First-principles data

At the HSE06 hybrid DFT level, M'-type GdTaO4 (+1.5% shear strain between [010] and [100]) shows a magnetic moment of 1.17 Bohr magnetons per atom. In experiments on unstrained GdTaO4 (C2/c), the saturation moment per atom is 1.147 μB (powder, saturating magnetisation at 2 K and 9 T).